orthorhombic CNZr2 [Pnma, #62] by DFT (LDA) => ΔE_f -1.47 eV per atom
cubic HfO2 by DFT (LDA) => Poisson's ratio (Hill) 0.310, speed of sound (longitudinal, polycrystalline) 6.381 km s⁻¹, polycrystalline transverse sound velocity 3.346 km s⁻¹, elastic-constant Debye temperature T_D 510.6 K [experimental value: HfO2 (P21/c): Debye temperature = 484 K (polycrystal, from elastic constants, from sonic-resonance elastic moduli); HfO2 (phase not stated): Poisson's ratio = 0.25 (bulk value)]
orthorhombic Cd2MgO4Sn [Pmm2, #25], -0.8% biaxial strain in the (001) plane by DFT-PBE => theoretical direct band gap 1.750 eV
trigonal BiGeSb3Se7 [P3m1, #156] by DFT (LDA) => ΔE_f -0.25 eV per atom